[r2SCAN, of the electrons alone] BaI₆Pb₂ (P-62m): optical anisotropy Δn = 0.113, optical index n = 2.579
[HSE06 hybrid DFT] C₂Na₂Pd (P-3m1): calculated Eg (direct) = 1.72 eV [experiment: smallest direct gap = 2.09 eV (powder, diffuse reflectance)]
[HSE06 hybrid DFT] SbOI (P4/nmm): calculated energy gap = 1.92 eV
[r2SCAN+rVV10, averaged at 300 K] Cl₆Cs₂NaSb double perovskite (Fm-3m): avg. mh* = 2.48 m0
[r2SCAN+rVV10] orthorhombic antiperovskite Ba₃GeO, temperature: 300: relative weight of four-phonon processes in the scattering of heat-conducting phonons at 300 K (r2SCAN Boltzmann transport) = 11 %, MFP below which phonons contribute 50% of κ_lat at 300 K (r²SCAN, BTE) = 8.2 nm
[r2SCAN+rVV10] BaBrHS (P6₃mc): volume = 28.9 Å^3/atom
[a learned potential] K2Hg5Se6 (P-4m2): MLIP-relaxed energy of the most stable alternative polymorph from a structure search relative to the MLIP-relaxed crystal = -94 meV atom⁻¹
[r2SCAN meta-GGA] antiperovskite HLi₃Se: ρ_calc = 2.75 g cm⁻³, E_coh = 2.93 eV atom⁻¹
[r2SCAN with independent particles and r2SCAN's gap, at long wavelengths] AlBaHSi (P3m1): independent-particle birefringence Δn in the long-wavelength limit = 0.306, independent-particle refractive index in the long-wavelength limit = 3.52
[HSE06 hybrid DFT] CaCd₂P₂ (P-3m1): calculated energy gap = 1.60 eV [experiment: band gap = 1.58 eV (powder, photoluminescence)]
[r2SCAN with spin-orbit coupling] BiI₂S₂Sb (Pmn2₁): valence-band-edge spin splitting calculated with r²SCAN = 79 meV, r2SCAN spin splitting at the conduction band minimum = 11 meV, valley splitting Δv of the valence band edge at the r²SCAN level = 0.000 meV
[rev-vdW-DF2] HLiO₂Pb (Pmn2₁): formation enthalpy = -1.45 eV atom⁻¹
[r2SCAN meta-GGA] KAu4 (I4/mmm): ρ_calc = 12.57 g cm⁻³, signed distance to the hull of all other phases (positive above) = 210 meV atom⁻¹, electronic DOS g(EF) = 0.25 per eV per atom
[r2SCAN meta-GGA] rock-salt TlBr (Fm-3m): ion-clamped dielectric constant = 4.72 [experiment: TlBr (Pm-3m): electronic permittivity = 5.4 (table mostly at 300 K)]
[r2SCAN+rVV10] AuCaSb (P6₃/mmc): formation enthalpy = -0.90 eV atom⁻¹
[r2SCAN with spin-orbit coupling] Ir₅MoNbPt (Amm2): average spin splitting at the Fermi level (r2SCAN) = 51 meV
[r2SCAN with independent particles and G0W0's gap] KMoO₆Ta (Cmm2), gap: G0W0, wavelength: 285, thickness: 500: spread in the absorption edge across light polarizations = 0.36 eV, α at λ = 285 nm = 17.99 per μm, photovoltaic efficiency limit for an absorber thickness of 500 nm = 0.6 %, high-frequency dielectric constant ε∞ in the independent-particle approximation = 4.95, Abbe no. = 17.6
[r2SCAN meta-GGA] As₂PRbZn₄ (P4/mmm): ρ_calc = 5.05 g cm⁻³, signed distance to the hull of all other phases (positive above) = -3 meV atom⁻¹, E_coh = 2.37 eV atom⁻¹
[HSE06 hybrid DFT] ZnBe4SeS4 (Imm2): volume = 15.8 Å^3/atom
[DFT (PBEsol)] AgPt (P6₃/mmc): electrical resistivity at 300 K = 4.2 μΩ-cm
[DD-r2SCANH with spin-orbit coupling] Dion–Jacobson layered perovskite Ba₂CsO₁₀Ta₃: offset of the lowest direct gap above the band gap computed with DD-r²SCANH = 0.32 eV
[r2SCAN+D4] BiBr3 (Immm): formation enthalpy = -0.79 eV atom⁻¹ [experiment: BiBr3 (P21/c): formation enthalpy = -66 kcal/mol (298 K)]
[r2SCAN meta-GGA] YAlO3 (Pnma): shear modulus of elasticity = 125 GPa, elastic modulus = 314 GPa
[r2SCAN+rVV10] NbSe₂Sn (P-6m2): ρ_calc = 6.56 g cm⁻³, signed distance to the hull of all other phases (positive above) = 6 meV atom⁻¹, E_coh = 4.69 eV atom⁻¹, electronic DOS g(EF) = 0.30 per eV per atom
[Boltzmann equation in r2SCAN] Fe₂OsSb₃Ta₃ (I-4m2), temperature: 300: direction-averaged lattice contribution to the thermal conductivity at 300 K from Boltzmann transport theory at the r2SCAN level = 16.32 W/m·K
[r2SCAN meta-GGA] AsCuMg (Pnma): shear modulus of elasticity = 43 GPa, elastic modulus = 112 GPa
[r2SCAN+rVV10] alpha-ClCs (Pm-3m): ρ_calc = 4.10 g cm⁻³, signed distance to the hull of all other phases (positive above) = -361 meV atom⁻¹, E_coh = 3.39 eV atom⁻¹ [experiment: density = 3.99 g/cm³ (ClCs structure, 295 K), cohesive energy = 153.1 kcal/mol]
[DFT (PBEsol)] Zr3Ti2Sn3 (P63/mcm): magnetic moment = 0.00 μB/atom
[r2SCAN+rVV10] CdPb₄Te₅ (I4/m): volume = 32.9 Å^3/atom
[DD-r2SCANH with spin-orbit coupling] B₂LuO₆Y (R-3): offset of the lowest direct gap above the band gap computed with DD-r²SCANH = 0.23 eV
[DFT (PBEsol)] Be₃Ni₄Si₃ (P-3m1): magnetic moment = 0.00 μB/atom
[r2SCAN+rVV10] Tl3SbSe3 (P213): formation enthalpy = -0.42 eV atom⁻¹